DFT results

Compound  Space group  System  measured  Functional  Remark  Result
Hf2ZrC3  P-3m1, trigonal  -  -  r²SCAN  -  average DOS within approximately ±0.2 eV of the Fermi level 0.123 states/eV per atom; ħω_p (directional average) 3.536 eV; ω_p (basal plane) 3.551 eV; c-axis Drude plasma frequency 3.504 eV; orientationally averaged ρλ figure of merit 29.04 10⁻¹⁶ Ω m²; basal-plane ρλ 28.84 10⁻¹⁶ Ω m²
RhIrAl2  P4/mmm  on the lattice of RhNiAl2  -  GGA-PBEsol  -  average DOS within approximately ±0.2 eV of the Fermi level 0.236 states/eV per atom; average electron speed at the Fermi level 4.736 10⁵ m/s; ħω_p (directional average) 4.634 eV; ω_p (basal plane) 4.710 eV; c-axis Drude plasma frequency 4.480 eV; orientationally averaged ρλ figure of merit 18.60 10⁻¹⁶ Ω m²
ZrTiW2N4  I-4m2, tetragonal  -  -  GGA-PBEsol  -  average DOS within approximately ±0.2 eV of the Fermi level 0.526 states/eV per atom
hcp Cd  -  -  -  LDA  -  average DOS within approximately ±0.2 eV of the Fermi level 0.235 states/eV per atom
fcc Ir  Fm-3m  -  Ir (Fm-3m): product of resistivity and mean free path 3.8 10⁻¹⁶ Ω m² (film, 295 K, by Fuchs' model, Fuchs-Sondheimer fit of resistivity against thickness)  GGA-PBE  -  average DOS within approximately ±0.2 eV of the Fermi level 0.947 states/eV per atom; average electron speed at the Fermi level 7.700 10⁵ m/s; ħω_p (directional average) 10.47 eV; orientationally averaged ρλ figure of merit 3.744 10⁻¹⁶ Ω m²
hcp Hf  P63/mmc  at 1 GPa  -  GGA-PBE  -  average DOS within approximately ±0.2 eV of the Fermi level 0.778 states/eV per atom; average electron speed at the Fermi level 3.594 10⁵ m/s
ScAu2  I4/mmm, tetragonal  -  -  r²SCAN  -  average DOS within approximately ±0.2 eV of the Fermi level 0.325 states/eV per atom; average electron speed at the Fermi level 6.196 10⁵ m/s
Mo  Im-3m  +3% shear strain between [001] and [110]  Mo (Im-3m): product of resistivity and mean free path 7.7 10⁻¹⁶ Ω m² (film, 295 K, by Fuchs' model, Fuchs-Sondheimer fit of resistivity against thickness); unstrained Mo (Im-3m): plasma energy 7.2 eV (295 K, Drude fit)  WC  -  average DOS within approximately ±0.2 eV of the Fermi level 0.626 states/eV per atom; average electron speed at the Fermi level 7.916 10⁵ m/s; ħω_p (directional average) 8.737 eV; orientationally averaged ρλ figure of merit 5.954 10⁻¹⁶ Ω m²; τ_shear 3.427 GPa
B2 MgPd  -  -1% isotropic strain within the (001) plane  -  MS2  -  average DOS within approximately ±0.2 eV of the Fermi level 0.401 states/eV per atom; mean in-plane normal stress in the tension-positive convention 2.124 GPa
AgMo  P4/nmm, tetragonal  -  -  AM05  -  average DOS within approximately ±0.2 eV of the Fermi level 0.757 states/eV per atom; average electron speed at the Fermi level 4.012 10⁵ m/s
delta-Al3Ni2  -  -  -  GGA-PBE  -  average DOS within approximately ±0.2 eV of the Fermi level 0.271 states/eV per atom
α-Ti  -  -  plasma energy 2.52 eV (Drude fit by eye to infrared optical constants)  LDA  -  average DOS within approximately ±0.2 eV of the Fermi level 1.086 states/eV per atom; average electron speed at the Fermi level 2.475 10⁵ m/s; ħω_p (directional average) 3.938 eV; ω_p (basal plane) 3.895 eV; c-axis Drude plasma frequency 4.023 eV; orientationally averaged ρλ figure of merit 11.34 10⁻¹⁶ Ω m²
rock-salt HfC  -  -  -  r²SCAN  -  average DOS within approximately ±0.2 eV of the Fermi level 0.121 states/eV per atom; ħω_p (directional average) 3.670 eV; orientationally averaged ρλ figure of merit 27.97 10⁻¹⁶ Ω m²
Pt  -  +1.5% uniaxial deformation along [110]  -  AM05+SOC  -  average DOS within approximately ±0.2 eV of the Fermi level 1.574 states/eV per atom; average electron speed at the Fermi level 4.102 10⁵ m/s; energy difference ΔE with respect to the unstrained lattice 1.639 meV/atom; tension-positive uniaxial stress 2.312 GPa
C15 ZrZn2  Fd-3m  -3% uniaxial strain along [001]  -  WC  -  average DOS within approximately ±0.2 eV of the Fermi level 1.203 states/eV per atom
In  I4/mmm, tetragonal  uniaxial [100] strain of +2.4%, laterally clamped  unstrained In (I4/mmm): plasma energy 10.9 eV (unrestricted Drude plus two-Lorentz fit)  PBE+D3  -  average DOS within approximately ±0.2 eV of the Fermi level 0.462 states/eV per atom; average electron speed at the Fermi level 14.38 10⁵ m/s; ħω_p (directional average) 10.20 eV; orientationally averaged ρλ figure of merit 7.319 10⁻¹⁶ Ω m²; tension-positive uniaxial stress 0.984 GPa
β-Sn  I41/amd  at 8 GPa  -  LDA  -  average DOS within approximately ±0.2 eV of the Fermi level 0.414 states/eV per atom; average electron speed at the Fermi level 13.74 10⁵ m/s
LaGe2  I4/mmm, tetragonal  -  -  r²SCAN  -  average DOS within approximately ±0.2 eV of the Fermi level 0.401 states/eV per atom; average electron speed at the Fermi level 7.319 10⁵ m/s
rhombohedral Sb  -  at 1 GPa  -  r²SCAN  doubtful  average DOS within approximately ±0.2 eV of the Fermi level 0.103 states/eV per atom
HfWN  P3m1, trigonal  -  -  GGA-PBE  -  average DOS within approximately ±0.2 eV of the Fermi level 0.298 states/eV per atom; average electron speed at the Fermi level 6.444 10⁵ m/s
Ta2Si  I4/mcm  -  -  GGA-PBE  -  average DOS within approximately ±0.2 eV of the Fermi level 0.545 states/eV per atom
AlB2-type ScB2  P6/mmm  -  -  r²SCAN  -  average DOS within approximately ±0.2 eV of the Fermi level 0.281 states/eV per atom; average electron speed at the Fermi level 6.315 10⁵ m/s
fcc Ca  -  applied [001]–[110] shear of +4.5%  -  r²SCAN  -  average DOS within approximately ±0.2 eV of the Fermi level 1.144 states/eV per atom; ħω_p (directional average) 4.665 eV; orientationally averaged ρλ figure of merit 12.52 10⁻¹⁶ Ω m²; energy difference ΔE with respect to the unstrained lattice 4.970 meV/atom; τ_shear 0.780 GPa
CdO  Fm-3m, cubic  at 2 GPa  -  BLYP  -  average DOS within approximately ±0.2 eV of the Fermi level 0.041 states/eV per atom